First-principles data

compound & space group & system & theory & remark & result & lab value \\
\hline
rhombohedral CdSrAsI & No. 166 & biaxially strained by +2% in the (0001) plane & HSE06+D3(BJ) & without LO-TO splitting & top zone-centre optical mode 187 cm-1 & - \\
rhombohedral GaIn$_{2}$Sc$_{2}$N$_{5}$ & No. 166 & - & DFT (r2SCAN) & - & mean atomic volume 11 Å^3/atom & - \\
rhombohedral BSeF & No. 160 & - & rev-vdW-DF2 & - & theoretical direct band gap 3.921 eV & - \\
rhombohedral ordered In$_{0.5}$Al$_{1.5}$O$_{3}$ & No. 148 & - & DFT (r2SCAN) & - & average electron effective mass 0.39 m₀ & - \\
cubic AuCaSrSb & No. 216 & - & DFT (r2SCAN) & - & average electron effective mass 0.17 m₀ & - \\
tetragonal Mg$_{4}$P$_{2}$O & No. 139 & - & MACE-MPA-0 (machine-learned potential) & - & mean atomic volume 16 Å^3/atom & - \\
zinc metagermanate ilmenite & - & - & GW (G₀W₀@r2SCAN) & - & theoretical direct band gap 4.983 eV & - \\
ottemannite (Sn2S3) & Pnma & - & PET-MAD-S 1.6 (machine-learned potential) & - & mean atomic volume 25 Å^3/atom & volume 23.34 Å³/atom (diffraction) \\
Zn2CoSn & P63/mmc & - & MACE-MPA-0 (machine-learned potential) & - & minimum optical phonon frequency ω$_{min}$ at the Γ point (imaginary modes negative) 66.40 cm-1 & - \\
trigonal In$_{4}$NSb$_{3}$ & No. 156 & - & vdW-DF & - & mean atomic volume 33 Å^3/atom & - \\
L21 AlCo$_{2}$Nb & - & biaxially strained by -0.8% in the (001) plane & rSCAN & - & net magnetic moment μ 0.5 μB/atom & unstrained AlCo2Nb (L2_1, Fm-3m): saturation moment per atom 0.338 μB \\
trigonal Cd$_{2}$CaO$_{3}$ & No. 164 & - & DFT (PBEsol) & - & formation energy -1.7 eV per atom & - \\
orthorhombic Ti$_{2}$CN & No. 51 & - & DFT (r2SCAN) & - & electrical resistivity at 300 K 42 micro-ohm cm & - \\
CaZn4S4Se & R3m & - & vdW-DF-cx & - & theoretical direct band gap 1.591 eV & - \\
rhombohedral OsYH$_{6}$ & No. 166 & - & MACE-MPA-0 (machine-learned potential) & doubtful: it relaxed to a cell whose proportions differ from the given one's by over 8% & minimum optical phonon frequency ω$_{min}$ at the Γ point (imaginary modes negative) -571.1 cm-1 & - \\
tetragonal ZnSc$_{2}$GeN$_{4}$ & No. 82 & - & B1WC & - & theoretical direct band gap 4.111 eV & - \\